With DFT-PBEsol, we obtain for Fe₂GaNi₂ in R3̄m (constrained to the Fe₂Ni₂Al lattice) a magnetic moment per atom of 1.13 Bohr magnetons per atom.

With DFT-r2SCAN, we obtain for Fe₆GeZn in P4/mmm (+1.6% isotropic strain within the (001) plane) a magnetic moment per atom of 1.85 Bohr magnetons per atom.

Calculations on Bi₃Mn₆S₂Se in C2/m with optB88-vdW yield a magnetic moment per atom of 2.08 Bohr magnetons per atom.

Calculations on Cs2NiF5 in P4/mmm with HISS yield a magnetic moment per atom of 0.00 Bohr magnetons per atom.

Calculations on L10 MnPd in P4/mmm with LAK yield a magnetic moment per atom of 0.00 Bohr magnetons per atom.

Calculations on MnCu2Ga in Fm-3m with HSEsol yield a magnetic moment per atom of 1.05 Bohr magnetons per atom.

Calculations on HfNi₅ in Cmmm (constrained to the HfPd₅ lattice) with DFT-r2SCAN yield a magnetic moment per atom of 0.32 Bohr magnetons per atom.

Calculations on Co₃Ga₄Mn in P4/mmm (ε_[001] = +2%, uniaxial) with PBEsol+SOC yield a magnetic moment per atom of 0.27 Bohr magnetons per atom.

Calculations on CoPt in Pmma with DFT-r2SCAN yield a magnetic moment per atom of 1.27 Bohr magnetons per atom. When CoPt (P4/mmm) is measured, the saturation moment per atom is 1.2 μB (magnetization).

With r2SCAN+rVV10, we obtain for BrCdCl₅Fr₂Mn in Cm a magnetic moment per atom of 0.50 Bohr magnetons per atom.

With r2SCAN+rVV10, we obtain for CoPdAg2In in P3m1 (+1.6% biaxial strain in the (0001) plane) a magnetic moment per atom of 0.42 Bohr magnetons per atom.

Calculations on CoKO₂ in P4/nmm (-2% isotropic strain within the (001) plane) with LDA+U (remark: not the ground state) yield a magnetic moment per atom of 1.00 Bohr magnetons per atom.

With PBEsol+SOC, we obtain for Ni2CuZn in C2/m a magnetic moment per atom of 0.01 Bohr magnetons per atom.

Calculations on Fe4Co5 in I4/mmm with rVV10 yield a magnetic moment per atom of 1.93 Bohr magnetons per atom.

With LDA+U+SOC, we obtain for EuAg2Zn2 in I4/mmm (on the lattice of CaAg2Zn2) a magnetic moment per atom of 1.43 Bohr magnetons per atom.

With rVV10, we obtain for PtS₂Se₄V₂ in P3m1 a magnetic moment per atom of 0.24 Bohr magnetons per atom.

Calculations on GaMnO₃ in P6₃/mmc (constrained to the NiGaO₃ lattice) with PBEsol+SOC yield a magnetic moment per atom of 0.80 Bohr magnetons per atom.

Calculations on hcp Co in P63/mmc (-2% uniaxial strain along [1-100]) with DFT-PBEsol yield a magnetic moment per atom of 1.57 Bohr magnetons per atom. Measurements on unstrained Co (P63/mmc) find a saturation moment per atom of 1.715 μB (single crystal, Magnetic balance from -183 degC up).

Calculations on BaNNd₃ in Pm3̄m with PBEsol+U yield a magnetic moment per atom of 1.95 Bohr magnetons per atom.

With PBEsol+SOC, we obtain for Ga₄Mn in Im3̄m (-1% isotropic strain within the (111) plane) a magnetic moment per atom of 0.00 Bohr magnetons per atom.

Calculations on Se₃Te₃VZr₂ in P3m1 with r2SCAN+SOC yield a magnetic moment per atom of 0.14 Bohr magnetons per atom.

Calculations on CoCrCuS₄ in P222 with rVV10 yield a magnetic moment per atom of 0.28 Bohr magnetons per atom.

With DFT-HSE06, we obtain for Ag₃O₄U in I4/mmm a magnetic moment per atom of 0.12 Bohr magnetons per atom.

Calculations on Ni₅Pt in P4/mmm with DFT-r2SCAN yield a magnetic moment per atom of 0.68 Bohr magnetons per atom.